GGA-PBE gives a (010)-oriented film of YScInN₃ (ca. 7 Å thick, in the ordered crystal's own setting) a lattice constant a of 3.345 Å, a lattice constant b of 9.937 Å, a mean distance to the nearest neighbour of 2.297 Å and a height between the outermost atoms of 4.725 Å. GGA-PBEsol predicts that ordered W₀.₂Mo₀.₈ [Fmmm] has a lattice constant a of 3.139 Å, a lattice constant b of 4.439 Å, a lattice constant c of 22.17 Å, a density of 12.21 g/cm³, a mean distance to the nearest neighbour of 2.712 Å and a shortest distance between two atoms of 2.709 Å. r²SCAN predicts that KAgBr₂ [P3̄m1] has a lattice constant a of 4.292 Å, a lattice constant c of 7.354 Å, a density of 4.342 g/cm³, a mean distance to the nearest neighbour of 3.013 Å and a shortest distance between two atoms of 2.932 Å. GGA-PBEsol gives the Ge_In defect in spinel ZnIn₂O₄ [Fd3̄m] (Ge doping level: 25%) a lattice constant a of 8.853 Å, a mean distance from the doped site to its 6 nearest neighbours of 2.005 Å and a change in volume per atom of -2.155 %. GGA-PBE gives ordered Sc₀.₈Al₀.₂N [C2/m] a lattice constant a of 10.40 Å, a lattice constant b of 3.139 Å, a lattice constant c of 7.692 Å, a density of 4.191 g/cm³, a mean distance to the nearest neighbour of 2.190 Å and a mean distance from Al to its 6 nearest neighbours of 2.160 Å. GGA-PBE predicts that FeCoB₂ [Pmn2₁] has a lattice constant a of 2.991 Å, a lattice constant b of 5.318 Å and a lattice constant c of 3.956 Å. GGA-PBEsol predicts that a (112̄0)-oriented film of ordered In₀.₅Ga₀.₅Sb (≈9-Å-thick layer) has a lattice constant a of 7.351 Å, a lattice constant b of 7.715 Å, a mean distance to the nearest neighbour of 2.682 Å and a height between the outermost atoms of 7.543 Å. GGA-PBEsol gives ordered InP₀.₅Sb₀.₅ [P3m1] a lattice constant a of 4.367 Å and a lattice constant c of 7.219 Å. GGA-PBEsol gives Cd4ZnS5 [Cm] a lattice constant a of 13.42 Å, a lattice constant b of 4.033 Å, a lattice constant c of 9.925 Å, a density of 4.789 g/cm³, a mean distance to the nearest neighbour of 2.440 Å and a β of the conventional cell of 119.3 °. GGA-PBE gives trigonal BaSi2 [P-3m1] a lattice constant a of 4.071 Å, a lattice constant c of 5.342 Å, a density of 4.191 g/cm³, a mean distance to the nearest neighbour of 2.735 Å and a shortest distance between two atoms of 2.448 Å. Experimentally, it has a = 4.065, c = 5.347 Å (polycrystal, powder XRD) and a density of 4.26 g/cm³ (high-pressure form, EuGe2 type). GGA-PBEsol gives rocksalt HfN [Fm3̄m] a lattice constant a of 4.491 Å, a density of 14.12 g/cm³, a mean distance to the nearest neighbour of 2.245 Å and a mean distance from N to its 6 nearest neighbours of 2.245 Å. When HfN (Fm-3m) is measured, a = 4.52 Å (fcc) and the density is 13.84 g/cm³ (fcc, theoretical density). GGA-PBEsol predicts that B2 YRh has a lattice constant a of 3.382 Å. In the lab, it shows a = 3.409 Å. r²SCAN predicts that zincblende GaAs has a lattice constant a of 5.667 Å, a density of 5.279 g/cm³, a mean distance to the nearest neighbour of 2.454 Å and a shortest distance between two atoms of 2.454 Å. When it is measured, a = 5.65 Å (300 K) and the density is 5.32 g/cm³ (semi-insulating). r2SCAN+D3(BJ) predicts that the As_S defect (site 2 of 4) in ordered Hf₀.₅Zr₀.₅STe [Pm] (As doping level: 25%) has a lattice constant a of 6.574 Å, a lattice constant b of 3.755 Å, a lattice constant c of 13.06 Å, a mean distance from the doped site to its 3 nearest neighbours of 2.616 Å and a change in volume per atom of -0.744 %. LDA predicts that α-Ga2O3 [R-3c] has a lattice constant a of 4.961 Å, a lattice constant c of 13.33 Å, a density of 6.574 g/cm³, a mean distance to the nearest neighbour of 1.916 Å and a mean distance from Ga to its 6 nearest neighbours of 1.987 Å. Experiment gives it a = 4.982, c = 13.433 Å (α (corundum)) and a density of 6.4 g/cm³ (α). GGA-PBEsol gives the W_Mo defect (next to 2 S, 1 Se and 3 Te) in a sheet of ordered MoSe₀.₂₅S₀.₇₅Te (1 in every 16 substituted) a lattice constant a of 6.660 Å, a height between the outermost atoms of 3.537 Å, a mean distance from the doped site to its 6 nearest neighbours of 2.574 Å and a change in area per atom of 0.024 %.